First-principles data

compound; space group; system; theory; remark; result; experiment
La2Ru3Fe3Si4; P2/m; -1.5% uniaxial strain along [010], other dimensions held; DFT (PBEsol); doubtful; energy relative to the unstrained cell 3.193 meV/atom; -
In7AlAs8; Pmm2; +3% biaxial strain in the (001) plane; r2SCAN meta-GGA; -; volume 28 Å³ per atom; -
HfS2; -; freestanding sheet; HSE06@PBE; -; calculated band gap 2.3 eV; -
MgCdHg3ZnTe6; P1; -; HSE06@PBE; -; calculated band gap 0.9 eV; -
Hf2TiSnS8; Cm; -1.5% biaxial strain in the (100) plane; MACE-MPA-0+D3(BJ) (machine-learned potential); -; "energy relative to the unstrained cell 5.195 meV/atom; mean in-plane stress, positive in tension -2.691 GPa"; -
TaReS2Te2; P3m1; +1.5% biaxial strain in the (0001) plane, other dimensions held; r2SCAN+rVV10; -; calculated band gap 0.0 eV; -
FeZn13; C2/m; -0.8% biaxial strain in the (001) plane; DFT (PBE); -; density of states within about 0.4 eV of the Fermi level 0.283 states/eV per atom; -
ordered Ga0.5Al0.5N; P3m1; +1.6% biaxial strain in the (0001) plane; r2SCAN meta-GGA; -; volume 11 Å³ per atom; -
Ca3NiTiO6; R-3c; -; r2SCAN meta-GGA; -; calculated gap between filled and empty bands at the mesh's k-points, which can be wider than the band gap (0 if under 0.1 eV) 2.34 eV; -
CdI2-type HfSe2; -; +2% biaxial strain in the (0001) plane; DFT-LDA; -; calculated smallest direct gap 1.026 eV; unstrained HfSe2 (1T, P-3m1): smallest direct gap 2.02 eV (reflectivity)
In2CS; R3m; +2% biaxial strain in the (0001) plane; DFT (PBE); -; calculated band gap 0.0 eV; -
TaNbAsP; Cm; -0.75% uniaxial strain along [010]; DFT (PBEsol); -; "energy relative to the unstrained cell 0.723 meV/atom; uniaxial stress, positive in tension -1.849 GPa"; -
ordered Mg0.5Cd0.5S0.5Se0.5; P3m1; -2.4% biaxial strain in the (10-10) plane, other dimensions held; DFT (PBE); -; "lowest optical phonon at the zone centre (negative if imaginary) 50.71 cm⁻¹; mean electronic relative permittivity 5.431; long-wavelength refractive index (mean over directions) 2.330"; -
CoCu; Pmmn; on the lattice of PtCu; DFT (PBEsol); -; mean distance from the Co site to its 12 nearest neighbours 2.651 Å; -
LiBiO3; R-3; -; DFT (PBE); -; formation energy -1.2 eV per atom; -
Sb3AlB2P6; P31m; -; PET-MAD-S 1.6 (machine-learned potential); -; "shear modulus (Hill average) 30.61 GPa; Young's modulus (Hill average) 74.28 GPa"; -